Crystal & Symmetry & Case & expt. & Method & Remark & Result \\
\hline
spinel silicon nitride & - & - & longitudinal speed of sound 12.55 km/s (cubic spinel (gamma), ceramic, Brillouin scattering), transverse speed of sound 7.84 km/s (cubic spinel (gamma), ceramic, Brillouin scattering); Si3N4 (phase not stated): Debye temperature 1248 K & BLYP & - & longitudinal speed of sound 12.4 km/s; transverse speed of sound 7.94 km/s; Debye temperature 1252 K \\
Ca$_{3}$Cr$_{2}$Si$_{3}$O$_{12}$ garnet & - & - & - & LAK & - & theoretical band gap 3.69 eV \\
hexagonal CsMnBr$_{3}$ (cesium manganese bromide) & P6$_{3}$/mmc & - & - & revPBE+D3 & D3 may have made this false & isotropic shear modulus 7.14 GPa; isotropic Young's modulus 18.2 GPa; isotropic Poisson's ratio 0.276; elastic constant C11 24.7 GPa; elastic constant C12 8.3 GPa; elastic constant C13 4.9 GPa \\
U3Si & I4/mcm & - & formation enthalpy -22 kcal/mol (298 K) & DFT (PBE) & - & formation energy -0.25 eV/atom \\
monoclinic RbInS$_{2}$ & C2/c & - & - & rev-vdW-DF2 & - & formation energy -1.01 eV/atom \\
zinc-blende cadmium telluride & F-43m & - & band gap 1.44 eV (298 K) & DFT (PBEsol) & - & theoretical band gap 0.65 eV \\
anglesite (PbSO4) & Pnma & - & - & BEEF-vdW & - & volume 14.2 Å³/atom \\
MAX-phase Ti$_{2}$GaN & - & - & - & optB86b-vdW & - & formation energy -1.33 eV/atom \\
fluorite-type strontium chloride & Fm-3m & - & bulk modulus 34.3 GPa & PBEsol, Reuss's bound at 300 K, on the crystal relaxed again in that & - & bulk modulus 35 GPa \\
rutile manganese(II) fluoride & P4$_{2}$/mnm & on the r2SCAN+D3 structure & refractive index 1.4 (single crystal, at 6000 nm), size of the birefringence 0.029 (at 632 nm) & hybrid DFT (HSE06) & on the structure from r²SCAN+D3, of the electrons alone, at long wavelengths & refractive index 1.52; birefringence 0.0256 \\
cubic Fe$_{2}$CoGa & F-43m & - & - & r2SCANh & - & spin moment of Fe 2.98 μB; spin moment of Co 1.78 μB \\
monoclinic Ca$_{2}$Mg$_{5}$Si$_{8}$O$_{22}$(OH)$_{2}$ & C2/m & - & static permittivity 8 (tremolite, 298 K) & PBE+D3 & - & static dielectric constant 6.9 \\
B2 LuIr & Pm-3m & - & volume 18.46 Å³/atom (diffraction) & r2SCAN+rVV10 & - & volume 18.3 Å³/atom \\
Na2ZnGe2Se6 & I4/mcm & - & - & PBE+D3 & - & theoretical least direct gap 1.26 eV \\
tetragonal Li$_{2}$PbGeS$_{4}$ & I-42m & on the r2SCAN structure & - & r2SCAN0 & - & theoretical least direct gap 4.00 eV \\
monoclinic In$_{6}$S$_{7}$ (hexaindium heptasulfide) & P2$_{1}$/m & - & band gap 0.93 eV (optical band-edge spectroscopy) & HSEsol & - & theoretical least direct gap 0.67 eV \\